Simulation summary

NaLiH4N2 [Fdd2] was studied in revPBE+D3(BJ) (remark: doubtful: the cell and its end members may not have kept one structure), where its NaH2N–LiH2N mixing energy (Fddd endmembers as reference) equals 11.71 meV per atom.
Within PW91, Ti6InSn [P-6m2] is found to have a D(E) averaged from about 0.4 eV below to about 0.4 eV above E_F of 1.169 states/eV per atom.
VNiSi (110) [F-43m] (d_slab = 3.9 Å) was studied in r2SCAN (remark: doubtful), where its D(E) averaged from about 0.2 eV below to about 0.2 eV above E_F equals 0.287 states/eV per atom and its electron spin polarization in an energy window around E_F equals 43.82 %.
LiMg4B3N6 [Im-3m] was studied in LDA, where its harmonic mean of the directional hole effective masses equals 1.143 m_e.
ScY2AlO6 (11-20) [P-6m2] (d_slab = 3.5 Å) was studied in r2SCAN+D3(BJ), where its theoretical band gap equals 4.11 eV.
Within PET-OMat-S (machine-learned potential), ordered NbAs0.5P0.5 [Imm2] is found to have a bulk modulus B of 172 GPa.
BaCd2P2 (11-20) [P-3m1] (d_slab = 4.5 Å) was studied in r2SCAN, where its IP equals 4.07 eV.
Within rev-vdW-DF2, MoPt2-type VNi2 (100) (d_slab = 3.7 Å) (remark: doubtful: it includes the strain energy of another functional's geometry) is found to have a specific surface energy of 2.84 J/m^2.
Within HSE06@PBE, ordered KCl0.5Br0.5 (110) [P4/mmm] (d_slab = 9.8 Å) is found to have a theoretical minimum direct band gap of 5.716 eV.
Within PBE+D3(BJ), a sheet of Sb2STe2 [R3m] (1 layer) is found to have an avg. NN distance r_NN of 2.892 angstrom, a thickness t measured between outermost atomic centres of 7.153 angstrom and an a of 4.107 angstrom.
MgAg (10-10) [R-3m] (d_slab = 6.1 Å) was studied in EAM (force field), where its specific surface energy equals 0.70 J/m^2.
Experimentally, CdP2 (Pna21) has a volume of 23.07 Å³/atom (diffraction). Within PET-OMAD-S (machine-learned potential), CdP2 [I4122] is found to have a V/N of 21.8 Å^3/atom.
PdTa2N3Br3 [Cm] was studied in LDA, where its V/N equals 17.3 Å^3/atom.
A Sb_Se center (next to 3 Al) in ordered In0.5Al0.5Se0.5Te0.5 [P3m1] (25% Sb substitution) was studied in LDA, where its theoretical energy separation between the highest filled and lowest empty states equals 0.000 eV.
In experiments on SrCaGe (Pnma), the volume is 30.77 Å³/atom (diffraction). SrCaGe [Pnma] was studied in SevenNet-l3i5 (machine-learned potential), where its V/N equals 31.0 Å^3/atom.
Ga2AlN3 (11-20) [P3m1] (d_slab = 7.9 Å) was studied in HSE06@PBE, where its IP equals 6.52 eV.
A thin film exposing the (0001) face of MgSnO3 (around 10 angstroms thick, outermost magnesium swapped out for calcium) was studied in PBE, where its IP equals 3.63 eV.
rocksalt ScN (001) [Fm-3m] (d_slab = 18.0 Å) was studied in PBE, where its specific surface energy equals 1.18 J/m^2.
As measured, Ni0.5Pt0.5 (alloy, Fm-3m) has an ordered moment of 0.28 μB (for Ni, magnetic diffuse neutron scattering). NiPt [R-3m] was studied in LDA, where its D(E) averaged from about 0.4 eV below to about 0.4 eV above E_F equals 1.453 states/eV per atom, its electron spin polarization in an energy window around E_F equals -43.19 % and its maximum spin magnetic moment on a single atom equals 0.701 Bohr magnetons.
Within r2SCAN, Al substituting for Zn (next to 4 S) in Zn5S3Se2 [I-4m2] (1 in 25) is found to have a theoretical widest gap in the density of states around E_F of 2.134 eV and a theoretical energy separation between the highest filled and lowest empty states of 0.000 eV.
Within PBEsol, ordered InBr0.5I0.5 [Amm2] is found to have a V/N of 32.3 Å^3/atom.
Within PBEsol, MgZnSnGeO6 [R3] is found to have an a of 5.136 angstrom and a c-axis lattice parameter of 13.88 angstrom.
Experiment gives bulk LiGaO2 (orthorhombic, Pna21) a band gap of 5.6 eV. Within HSE06@PBE, α-LiGaO2 (11-20) [R-3m] (d_slab = 7.3 Å) is found to have a theoretical band gap of 4.11 eV.
A neutral Rh_i center in Al2Rh [P4/mmm] (supercell size: 24 atoms) was studied in PBEsol, where its D(E) averaged from about 0.4 eV below to about 0.4 eV above E_F equals 0.352 states/eV per atom.